Computed values

Mg4Mn3S6Se [R3m] by HSE06 → density 2.729 g/cm³, mean distance to the nearest neighbour 2.457 Å, lattice constant a 4.036 Å, lattice constant c 69.04 Å, mean distance from the Mn site to its 4 nearest neighbours 2.470 Å
Pd5Co2Sn [I4/mmm] by r2SCAN → density 10.90 g/cm³, mean distance to the nearest neighbour 2.657 Å, lattice constant a 3.929 Å, lattice constant c 15.18 Å, mean distance from the Pd site to its 12 nearest neighbours 2.763 Å
Ca2Ti2As2OCl2 [I4/mmm], -0.75% biaxial strain in the (001) plane by PBEsol+DMFT → computed band gap 0.00 eV
Cs4Rb4ZnHgBi4 [C2/m], P = 1 GPa by r2SCAN → computed band gap 0.82 eV
Ru6CoNi3 [P4mm], (001) in-plane biaxial strain of -1.2% by PET-OMat-S (machine-learned potential) → volume 12.5 Å³/atom
FePt6Ni [P4/mmm], (001) in-plane biaxial strain of +1% by WC → density of states within about 0.2 eV of the Fermi level 1.132 states/eV per atom, largest spin moment on one atom 3.185 μB
Pt5Cu7 [Cm] by PBEsol → mean distance from the Cu site to its 12 nearest neighbours 2.621 Å
digallium pentatelluride [Cmc2_1] by evGW@r²SCAN → computed smallest direct gap 1.618 eV; vs lab value: Ga2Te5 (I4/m): smallest direct gap = 1.36 eV (film, optical absorption corrected for scattering)